First-principles data

Crystal & Symmetry & System & Functional & Remark & Highest optical phonon frequency at Γ [cm-1] & expt. \\
\hline
inverse spinel Fe$_{3}$O$_{4}$ & - & -3% uniaxial strain along [001] & DFT-PBEsol & doubtful; without LO-TO splitting & 631 & unstrained Fe3O4 (cubic inverse spinel, Fd-3m): highest zone-centre phonon 668 cm⁻¹ (single crystal, Raman spectroscopy) \\
Ca$_{2}$Rh & I4/mmm & - & optB88-vdW & without LO-TO splitting & 226 & - \\
LiZrRuP & F-43m & - & DFT-PBEsol & without LO-TO splitting & 417 & - \\
hcp Ag & P63/mmc & +1.5% shear strain between [11-20] and [0001] & PET-OMAD-S (machine-learned potential) & without LO-TO splitting & 171 & - \\
CsMgSbBr6 & P312 & at 3 GPa & DFT-r2SCAN & without LO-TO splitting & 269 & - \\
BaCuAlSi$_{2}$ & I-4m2 & +0.8% uniaxial strain along [001] & DFT-HSE06 & without LO-TO splitting & 360 & - \\
ordered In$_{0.25}$Ga$_{0.25}$Al$_{0.5}$N & Pmm2 & - & DFT-PBEsol & without LO-TO splitting & 702 & - \\
CrB-type VB & - & - & vdW-DF3-opt2 & without LO-TO splitting & 780 & - \\
Cd5SSe3Te & R3m & -2.4% uniaxial strain along [11-20] & DFT-r2SCAN & without LO-TO splitting & 277 & - \\
BaSrH$_{3}$Cl & C2/m & - & DFT-r2SCAN & without LO-TO splitting & 1039 & - \\
β-Lu$_{2}$Si$_{2}$O$_{7}$ & - & at 16 GPa & DFT-r2SCAN & without LO-TO splitting & 1153 & - \\
ordered Ba$_{0.5}$Ca$_{0.5}$O & P6$_{3}$/mmc & - & DFT-PBEsol & without LO-TO splitting & 488 & - \\